Computed values

Ni₄SiGeO₈ [F4̄3m]
functional: rigid-ion Morse (force field)
bulk modulus: 192 GPa

cadmium oxide [F4̄3m]
functional: vdW-DF
bulk modulus: 87 GPa
observed: CdO (Fm-3m): bulk modulus 147 GPa (powder, high-pressure X-ray diffraction)